Task: estimate the HSE06 result for ordered Ba0.5Ca0.5InAlTe4 [P422] (-3% (001) biaxial strain, out-of-plane dimension fixed).
Answer: calculated bandgap 1.3 eV

Q: What does r2SCAN+D3(BJ) give for GaSe [Fm-3m]?
A: The V/N is 20 Å³/atom.
Experiment gives GaSe (P63/mmc) a volume of 24.24 Å³/atom (diffraction).

Q: What does HSE06 give for LiTiNO [Pmmn]?
A: The calculated minimum direct band gap is 2.256 eV.

Q: What does DD-RSH-CAM give for YFI2 [P63/mmc] ((11-20) in-plane biaxial strain of -1.5%)?
A: The calculated bandgap is 4.3 eV.

Task: estimate the MACE-MPA-0 (machine-learned potential) result for Y3SbSe2 [Immm].
Answer: V/N 26 Å³/atom

Task: estimate the PET-OMat-S+D3(BJ) (machine-learned potential) result for Zn5MgSe4Te2 [P31m].
Answer: enthalpy of formation -0.6 eV atom⁻¹

Task: estimate the HSE06 result for Al5P4Sb [I-4] (-3% biaxial strain in the (001) plane).
Answer: calculated bandgap 1.8 eV

Task: estimate the PBEsol result for AuNb5 [P4/mmm].
Answer: min. optical phonon freq. at Γ (imag. as negative) 62.52 cm-1

Task: estimate the PBEsol result for BiTeS [C2/m] (+2.4% uniaxial strain along [010]).
Answer: mean strain normal to the load axis -0.775 %

Task: estimate the HSE12s result for ordered TaAs0.5P0.5 [R3m].
Answer: calculated bandgap 0.0 eV

Q: What does r²SCAN give for InSc5N6 [Pmmm]?
A: The density is 5.019 g/cm³, the average distance from each atom to its closest neighbor is 2.250 Å, the unit-cell parameter a is 3.213 Å, the cell parameter along the b axis is 4.539 Å, the unit cell dimension c is 9.610 Å and the mean bond length between the In site and its 6 nearest neighbours is 2.306 Å.

Task: estimate the optB88-vdW result for BaAgGa3 [I4mm].
Answer: enthalpy of formation -0.5 eV atom⁻¹

Q: What does LDA give for SrNiLiGa [R3m]?
A: The electronic DOS in a window of about ±0.2 eV centered on the Fermi energy is 0.676 states/eV per atom and the average v_F is 3.916 10⁵ m/s.

Q: What does PBEsol give for tetrataenite (FeNi) (applied [001]–[100] shear of +1.2%) (remark: without LO-TO splitting)?
A: The highest Γ-point phonon frequency is 299 cm-1.

Q: What does PBEsol give for CaZnGe [F-43m]?
A: The bulk modulus K is 55 GPa.

Task: estimate the TASK result for La5LiS8 [I-4].
Answer: calculated bandgap 2.9 eV

Q: What does HSE06 give for Mo4WTa [Cmmm] ((010) in-plane biaxial strain of -1%)?
A: The V/N is 16 Å³/atom.

Q: What does PBEsol give for AlPt5 [P-62m] (fixed Pt5In cell)?
A: The electronic DOS in a window of about ±0.2 eV centered on the Fermi energy is 1.052 states/eV per atom.

Task: estimate the r²SCAN result for ordered Ba0.5Ca0.5AuAg [P-3m1] (P = 4 GPa).
Answer: V/N 24 Å³/atom

Task: estimate the HSE06 result for MoTiGe2 [Imm2].
Answer: electronic DOS in a window of about ±0.2 eV centered on the Fermi energy 0.452 states/eV per atom and average v_F 5.120 10⁵ m/s

Task: estimate the PBEsol result for NiAs-type titanium(II) sulfide.
Answer: min. optical phonon freq. at Γ (imag. as negative) 255.5 cm-1

Q: What does PBEsol give for Pd5Fe [P-62m] (remark: without LO-TO splitting)?
A: The highest Γ-point phonon frequency is 234 cm-1.

Task: estimate the PBEsol+D3(BJ) result for AuCuIn2O4 [P-6m2] (at 4 GPa) (remark: without LO-TO splitting).
Answer: highest Γ-point phonon frequency 732 cm-1

Task: estimate the r2SCAN+rVV10 result for Sc2Zr2FeRuCo2 [I4mm].
Answer: electronic DOS in a window of about ±0.4 eV centered on the Fermi energy 0.430 states/eV per atom and formation energy referenced to the P4mm phases of ScZrRuCo and ScZrFeCo 7.029 meV/atom